{"compound": "Sc₂Ni₂BiSb", "space_group": "Pm", "method": "r2SCAN meta-GGA", "volume [Å³ per atom]": 19}
{"compound": "RhPtIn", "space_group": "P6₃/mmc", "method": "r2SCAN meta-GGA", "volume [Å³ per atom]": 16}
{"compound": "FeInO", "space_group": "P4/mmm", "method": "r2SCAN+rVV10", "volume [Å³ per atom]": 17}
{"compound": "Mn₂(SO₄)₃", "space_group": "R3̄", "method": "r2SCAN+U", "volume [Å³ per atom]": 13}
{"compound": "Na₂TlPSe₄", "space_group": "P4̄2₁c", "method": "r2SCAN+rVV10", "volume [Å³ per atom]": 25}
{"compound": "MgSc₂S₃", "space_group": "Pnma", "method": "r2SCAN meta-GGA", "volume [Å³ per atom]": 18}
{"compound": "NaAgSbBr6", "space_group": "P312", "method": "r2SCAN+rVV10", "volume [Å³ per atom]": 30}
{"compound": "orthorhombic Ni₂Ge", "method": "r2SCAN meta-GGA", "volume [Å³ per atom]": 12}
{"compound": "Sr(NO2)2·H2O", "space_group": "P21", "method": "r2SCAN meta-GGA", "volume [Å³ per atom]": 12}
{"compound": "LaPdAuSn", "space_group": "P-3m1", "method": "r2SCAN meta-GGA", "volume [Å³ per atom]": 23}
{"compound": "Rb₂ZnNp₃O₁₂", "space_group": "C2/m", "method": "r2SCAN meta-GGA", "volume [Å³ per atom]": 17}
{"compound": "CaFeIrSi2", "space_group": "I-4m2", "method": "r2SCAN meta-GGA", "volume [Å³ per atom]": 16}
{"compound": "CsMn₂O₄", "space_group": "Pmmn", "method": "r2SCAN+U", "volume [Å³ per atom]": 15}
{"compound": "TaZn₁₆", "space_group": "Cmcm", "method": "r2SCAN meta-GGA", "volume [Å³ per atom]": 14}
{"compound": "LiAg₂CuCl₆", "space_group": "P1", "method": "r2SCAN meta-GGA", "volume [Å³ per atom]": 22}
{"compound": "Ti₆Sn₅", "space_group": "P6₃/mmc", "measured": "volume 19.04 Å³/atom (diffraction)", "method": "r2SCAN meta-GGA", "volume [Å³ per atom]": 19}
{"compound": "CrCo7", "space_group": "Fm-3m", "method": "r2SCAN meta-GGA", "volume [Å³ per atom]": 11}
{"compound": "Y₂SiI₂", "space_group": "R3̄m", "method": "r2SCAN+rVV10", "volume [Å³ per atom]": 32}
{"compound": "EuCmZrVO₆", "space_group": "Cm", "method": "r2SCAN+U", "volume [Å³ per atom]": 13}
{"compound": "CaCo₃P₂", "space_group": "C2/m", "method": "r2SCAN meta-GGA", "volume [Å³ per atom]": 13}
{"compound": "Ca₂Ni₂Al", "space_group": "C2/c", "method": "r2SCAN meta-GGA", "volume [Å³ per atom]": 19}
{"compound": "Ba₂ZnSb₂", "space_group": "Cmc2₁", "measured": "Ba2ZnSb2 (Ibam): volume 35.37 Å³/atom (200 K, diffraction)", "method": "r2SCAN+rVV10", "volume [Å³ per atom]": 36}
{"compound": "ErCo₄B₄", "space_group": "P4₂/nmc", "method": "r2SCAN meta-GGA", "volume [Å³ per atom]": 9}
{"compound": "Ta5Nb4Rh", "space_group": "P4/mmm", "method": "r2SCAN meta-GGA", "volume [Å³ per atom]": 18}
{"compound": "CsCoMo₂O₈", "space_group": "C2/m", "method": "r2SCAN+U", "volume [Å³ per atom]": 18}
{"compound": "HfTa₂Ir₉", "space_group": "P4/mmm", "method": "r2SCAN meta-GGA", "volume [Å³ per atom]": 15}
{"compound": "Co₂HfIn", "space_group": "Fm3̄m", "method": "r2SCAN meta-GGA", "volume [Å³ per atom]": 15}
{"compound": "Hf₄AlSi", "space_group": "I422", "method": "r2SCAN meta-GGA", "volume [Å³ per atom]": 19}
{"compound": "Sr₂Be₂SnO₆", "space_group": "R3̄m", "method": "r2SCAN meta-GGA", "volume [Å³ per atom]": 12}
{"compound": "Pd₂SbTe₃", "space_group": "P3̄m1", "method": "r2SCAN meta-GGA", "volume [Å³ per atom]": 25}
{"compound": "Ag₂ZnGa₈", "space_group": "C2/m", "method": "r2SCAN meta-GGA", "volume [Å³ per atom]": 19}
{"compound": "NaAgNpBr₆", "space_group": "P3̄1c", "method": "r2SCAN+U", "volume [Å³ per atom]": 31}